Simulation summary

Tm₃Zn₁₁ in Immm | a learned potential, quasi-harmonic to first order, on a structure that the potential relaxed and DFT didn't | orientationally averaged coefficient of linear thermal expansion α at 300 K from a machine-learned interatomic potential: 17.5 ×10⁻⁶ K⁻¹ | mean Grüneisen constant at 300 K using a machine-learned force field: 1.79 | thermal pressure coefficient at 300 K from a machine-learning potential: 4.12 MPa/K | lattice thermal expansion coefficient (1/a)(da/dT) at 300 K with an ML potential: 12.8 ×10⁻⁶ K⁻¹ | linear thermal expansion coefficient along the b axis at 300 K from a machine-learned potential: 24.0 ×10⁻⁶ K⁻¹ | thermal expansion coefficient along the c axis at 300 K from a machine-learned potential: 15.7 ×10⁻⁶ K⁻¹
CaPd in Pm3̄m | PET-OMAD, quasi-harmonic to first order, on a structure that the potential relaxed and DFT didn't | orientationally averaged coefficient of linear thermal expansion α at 300 K from a machine-learned interatomic potential: 18.7 ×10⁻⁶ K⁻¹ | mean Grüneisen constant at 300 K using a machine-learned force field: 1.73 | thermal pressure coefficient at 300 K from a machine-learning potential: 3.30 MPa/K | lattice thermal expansion coefficient (1/a)(da/dT) at 300 K with an ML potential: 18.7 ×10⁻⁶ K⁻¹ | linear thermal expansion coefficient along the b axis at 300 K from a machine-learned potential: 18.7 ×10⁻⁶ K⁻¹ | thermal expansion coefficient along the c axis at 300 K from a machine-learned potential: 18.7 ×10⁻⁶ K⁻¹
Zr5Rh3H in P63/mcm | a learned potential, quasi-harmonic to first order, on a structure that the potential relaxed and DFT didn't | orientationally averaged coefficient of linear thermal expansion α at 300 K from a machine-learned interatomic potential: 10.9 ×10⁻⁶ K⁻¹ | mean Grüneisen constant at 300 K using a machine-learned force field: 2.28 | thermal pressure coefficient at 300 K from a machine-learning potential: 5.08 MPa/K | lattice thermal expansion coefficient (1/a)(da/dT) at 300 K with an ML potential: 0.7 ×10⁻⁶ K⁻¹ | linear thermal expansion coefficient along the b axis at 300 K from a machine-learned potential: 0.7 ×10⁻⁶ K⁻¹ | thermal expansion coefficient along the c axis at 300 K from a machine-learned potential: 31.4 ×10⁻⁶ K⁻¹
Na₂AgBi in Cmcm | PET-OMAD, quasi-harmonic to first order (on a structure that the potential relaxed and DFT didn't) | orientationally averaged coefficient of linear thermal expansion α at 300 K from a machine-learned interatomic potential: 33.0 ×10⁻⁶ K⁻¹ | mean Grüneisen constant at 300 K using a machine-learned force field: 1.46 | lattice thermal expansion coefficient (1/a)(da/dT) at 300 K with an ML potential: 35.2 ×10⁻⁶ K⁻¹ | linear thermal expansion coefficient along the b axis at 300 K from a machine-learned potential: 17.8 ×10⁻⁶ K⁻¹ | thermal expansion coefficient along the c axis at 300 K from a machine-learned potential: 46.1 ×10⁻⁶ K⁻¹
Hf₃W₂Ga₃H in P6₃/mcm | a learned potential, quasi-harmonic to first order, on a structure that the potential relaxed and DFT didn't | orientationally averaged coefficient of linear thermal expansion α at 300 K from a machine-learned interatomic potential: 9.8 ×10⁻⁶ K⁻¹ | mean linear thermal expansion coefficient from 300 to 1000 K predicted by a machine-learning potential: 10.7 ×10⁻⁶ K⁻¹ | mean Grüneisen constant at 300 K using a machine-learned force field: 2.10 | thermal pressure coefficient at 300 K from a machine-learning potential: 5.09 MPa/K | lattice thermal expansion coefficient (1/a)(da/dT) at 300 K with an ML potential: 9.5 ×10⁻⁶ K⁻¹ | linear thermal expansion coefficient along the b axis at 300 K from a machine-learned potential: 9.5 ×10⁻⁶ K⁻¹
Ca5Ge3 in I4/mcm | a learned potential, quasi-harmonic to first order, on a structure that the potential relaxed and DFT didn't | orientationally averaged coefficient of linear thermal expansion α at 300 K from a machine-learned interatomic potential: 15.7 ×10⁻⁶ K⁻¹ | mean Grüneisen constant at 300 K using a machine-learned force field: 1.31 | thermal pressure coefficient at 300 K from a machine-learning potential: 1.90 MPa/K | lattice thermal expansion coefficient (1/a)(da/dT) at 300 K with an ML potential: 14.3 ×10⁻⁶ K⁻¹ | linear thermal expansion coefficient along the b axis at 300 K from a machine-learned potential: 14.3 ×10⁻⁶ K⁻¹ | thermal expansion coefficient along the c axis at 300 K from a machine-learned potential: 18.5 ×10⁻⁶ K⁻¹
Dy₃Hg₃Sn₂ in Cmcm | a learned potential, quasi-harmonic to first order, on a structure that the potential relaxed and DFT didn't | orientationally averaged coefficient of linear thermal expansion α at 300 K from a machine-learned interatomic potential: 15.0 ×10⁻⁶ K⁻¹ | mean Grüneisen constant at 300 K using a machine-learned force field: 1.89 | thermal pressure coefficient at 300 K from a machine-learning potential: 3.14 MPa/K | lattice thermal expansion coefficient (1/a)(da/dT) at 300 K with an ML potential: 20.1 ×10⁻⁶ K⁻¹ | linear thermal expansion coefficient along the b axis at 300 K from a machine-learned potential: 11.6 ×10⁻⁶ K⁻¹ | thermal expansion coefficient along the c axis at 300 K from a machine-learned potential: 13.1 ×10⁻⁶ K⁻¹
thorite (thorium(IV) silicate) | PET-MAD, quasi-harmonic to first order (on a structure that the potential relaxed and DFT didn't) | orientationally averaged coefficient of linear thermal expansion α at 300 K from a machine-learned interatomic potential: 2.2 ×10⁻⁶ K⁻¹ | mean linear thermal expansion coefficient from 300 to 1000 K predicted by a machine-learning potential: 3.2 ×10⁻⁶ K⁻¹ | mean Grüneisen constant at 300 K using a machine-learned force field: 0.47 | lattice thermal expansion coefficient (1/a)(da/dT) at 300 K with an ML potential: 0.5 ×10⁻⁶ K⁻¹ | linear thermal expansion coefficient along the b axis at 300 K from a machine-learned potential: 0.5 ×10⁻⁶ K⁻¹ | thermal expansion coefficient along the c axis at 300 K from a machine-learned potential: 5.4 ×10⁻⁶ K⁻¹ [expt.: linear thermal expansion coefficient = 2.5 10⁻⁶/K (zircon structure, 298 to 773 K), linear thermal expansion coefficient = 2.5 10⁻⁶/K (in the basal plane, 298 to 773 K, quoted from Subbarao), linear thermal expansion coefficient = 5.3 10⁻⁶/K (along c, 298 to 773 K, quoted from Subbarao)]